At the HSE06 level, a neutral Sc vacancy (site 1 of 2) in Sc3AlN4 (Pmmm) (under +0.75% of biaxial strain in the (100) plane ({110} on the underlying cubic axes), 32-atom cell) (remark: doubtful: the moment doesn't fit the electron count, so bands are partly filled on this k-mesh) shows a calculated largest spacing between adjacent energy levels near the Fermi level of 1.464 eV, a calculated energy gap between occupied and unoccupied states of 0.000 eV, a net magnetic moment of the simulation cell (spin only) of 0.749 μB and a maximum spin magnetic moment on a single atom of 0.103 μB. At the LDA level, the Sn_{Ga} defect (site 2 of 2) in scandium indium gallium nitride (Sc2InGa2N5) (R3m, no. 160) (1 of 8 replaced) shows a calculated largest spacing between adjacent energy levels near the Fermi level of 1.432 eV and a calculated energy gap between occupied and unoccupied states of 0.000 eV. At the PBEsol level, the Mg_{Al} defect (site 3 of 3) in gallium aluminum arsenide (GaAl7As8) (P-4m2, no. 115) (1 of 14 replaced) shows a calculated largest spacing between adjacent energy levels near the Fermi level of 1.326 eV and a calculated energy gap between occupied and unoccupied states of 0.000 eV. Experiment gives BiSeI (Pnma) a band gap of 1.29 eV (powder, diffuse reflectance). At the optB86b-vdW level, BiSeI (Pnma) shows a calculated largest spacing between adjacent energy levels near the Fermi level of 1.430 eV and a calculated energy gap between occupied and unoccupied states of 1.430 eV. At the PBE0@PBE level, the neutral V_{Hf} defect in hafnium zirconium oxide (HfZrO4) (P-4m2, no. 115) (supercell size: 24 atoms) shows a calculated largest spacing between adjacent energy levels near the Fermi level of 3.188 eV, a calculated energy gap between occupied and unoccupied states of 2.304 eV, a net magnetic moment of the simulation cell (spin only) of 4 μB and a maximum spin magnetic moment on a single atom of 0.419 μB. At the LDA level, Ge5SnN8 (Pm, no. 6) shows a calculated largest spacing between adjacent energy levels near the Fermi level of 1.278 eV and a calculated energy gap between occupied and unoccupied states of 1.278 eV. According to MS2, MgCuO2 (P21/m) has a calculated largest spacing between adjacent energy levels near the Fermi level of 1.139 eV and a calculated energy gap between occupied and unoccupied states of 0.000 eV. In the lab, MgZnO2 (alloy, P63mc) shows a band gap of 4.5 eV (film). According to HSE06@PBE, the neutral Mg_{Zn} defect in magnesium zinc oxide (MgZnO2) (R-3m, no. 166) (supercell size: 28 atoms) has a calculated largest spacing between adjacent energy levels near the Fermi level of 4.327 eV and a calculated energy gap between occupied and unoccupied states of 4.327 eV.